## monoclinic In2La2SSe5 [Cm, no. 8]
vdW-DF3-opt2 results
mean atomic volume: 29.7 Å³ per atom

## SrLa2Hg3 [P4/mmm], +3% shear strain between [100] and [001]
PET-MAD-S 1.6 (machine-learned potential) results
remark: without LO-TO splitting
highest-frequency Γ mode without LO–TO splitting: 114 cm⁻¹

## triclinic Cd2MgSe6Zn3 [P1, no. 1]
r2SCAN+D3(BJ) results
mean atomic volume: 24.8 Å³ per atom

## C11b Ge2Mo, uniaxial strain ε = +0.8% along [001]
OFR2 results
mean atomic volume: 15.0 Å³ per atom
lab value: unstrained Ge2Mo (Pnma): volume 15.65 Å³/atom (diffraction)

## tetragonal KRbTe [P4/nmm, no. 129]
PBEsol+D3 results
ΔH_f: -1.10 eV per atom

## tetragonal Ga2InN4Sc [I-4, no. 82], same cell size and shape as YInGa2N4
HSE06 hybrid DFT results
calculated E_g (direct): 2.785 eV

## Al4NP3 [P3m1]
GFN1-xTB (tight binding) results
mean atomic volume: 19.4 Å³ per atom

## In2Al2As3Sb [Amm2]
DFT (PBEsol) results
B_0: 58 GPa